DFT results

Q: What does PBEsol give for Fe₅Co₂Pt₂Pd in P4/mmm, tetragonal?
A: The magnetic moment is 1.8 μB/atom.

Q: What does LDA give for MnCrGa₂ in Fm3̄m, cubic (remark: without LO-TO splitting)?
A: The highest zone-center phonon is 268 cm-1.

Task: estimate the r2SCAN result for Ti₄SiC in Imma, orthorhombic (remark: doubtful: it includes the strain energy of another functional's geometry).
Answer: formation energy -0.3 eV/atom

Q: What does PBE give for Mn in Fmmm, orthorhombic?
A: The volume is 11 Å³/atom.
Measurements on Mn (I-43m) find a volume of 12.20 Å³/atom (diffraction).

Task: estimate the PET-OMat-S (machine-learned potential) result for Hf2VC3 in P21/m.
Answer: volume 11 Å³/atom

Task: estimate the r2SCAN result for CoPdNi₂Si₈ in Cm, monoclinic.
Answer: volume 13 Å³/atom

Q: What does GFN1-xTB (tight binding) give for HfTi₆N₇ in C2/m, monoclinic (-2.4% uniaxial strain parallel to [001])?
A: The volume is 9 Å³/atom.

Q: What does PBEsol give for CdMnS2 in P3m1 (remark: not the ground state)?
A: The density is 4.188 g/cm³, the mean distance to the nearest neighbour is 2.419 Å, the lattice constant a is 4.031 Å, the lattice constant c is 6.524 Å and the mean distance from the S site to its 4 nearest neighbours is 2.463 Å.

Task: estimate the r2SCAN+D3(BJ) result for NaCl-type SrO.
Answer: shear modulus (Hill average) 61.93 GPa, Young's modulus (Hill average) 153.0 GPa, elastic constant C11 194.0 GPa, elastic constant C12 47.57 GPa and elastic constant C44 55.35 GPa
When it is measured, the shear modulus is 58.7 GPa, the Young's modulus is 143 GPa (cubic, polycrystal, 293 K), the C11 is 173 GPa (NaCl type, single crystal, 298 K), the C12 is 47 GPa and the C44 is 55.87 GPa (rock salt, 298 K).

Q: What does LDA give for Ga₃N₂Sb in P3m1, trigonal?
A: The density of states within about 0.4 eV of the Fermi level is 0.222 states/eV per atom.

Task: estimate the PBE0 result for CdMnSe₂ in Cm, monoclinic (+0.75% uniaxial strain parallel to [001]).
Answer: magnetic moment 0.0 μB/atom

Q: What does PBE+U give for EuZnF₄ in Cmcm, orthorhombic?
A: The largest spin moment on one atom is 6.740 μB.

Q: What does r2SCAN give for In₂Ga₃P₅ in R3m, rhombohedral?
A: The electron effective mass is 0.15 m_e.

Task: estimate the PBE result for HfCoNi₂Si₄ in Pm, monoclinic.
Answer: shortest distance from Hf to its first shell of neighbours 2.731 Å and longest distance from Hf to its first shell of neighbours 3.447 Å

Task: estimate the mBJ result for HfSiO4 in P-4m2.
Answer: calculated smallest direct gap 4.104 eV

Task: estimate the PBE result for CaZn₂ in Imma, orthorhombic.
Answer: density of states within about 0.2 eV of the Fermi level 0.516 states/eV per atom

Q: What does rigid-ion Morse (force field) give for Mg₂Zn₃O₅ in R3m, rhombohedral (at 6 gigapascals)?
A: The volume is 11 Å³/atom.

Task: estimate the PBE result for a sheet of NbMoTe4 (+1% biaxial strain in its plane).
Answer: mean distance to the nearest neighbour 2.786 Å, height between the outermost atoms 4.239 Å, shortest distance from Mo to its first shell of neighbours 2.729 Å and longest distance from Mo to its first shell of neighbours 2.960 Å

Task: estimate the rigid-ion Morse (force field) result for Zn₂SnGeO₆ in R3, rhombohedral.
Answer: volume 10 Å³/atom

Task: estimate the SevenNet-l3i5 (machine-learned potential) result for Ce3Tl in Pm-3m.
Answer: volume 28 Å³/atom

Task: estimate the vdW-DF result for NbP₂ in I4/mmm, tetragonal.
Answer: volume 15 Å³/atom

Q: What does PET-MAD-S 1.6 (machine-learned potential) give for a 2D sheet of InBr (remark: without LO-TO splitting)?
A: The highest zone-center phonon is 141 cm-1.

Q: What does TPSS give for TlSe in I4/mcm (remark: doubtful: it includes the strain energy of another functional's geometry)?
A: The formation energy is -0.3 eV/atom.
When TlSe (α, I4/mcm) is measured, the formation enthalpy is -61 kJ/mol (298.15 K, electrochemical cell).

Task: estimate the r2SCAN result for TaO2 in Pa-3.
Answer: density of states within about 0.4 eV of the Fermi level 0.714 states/eV per atom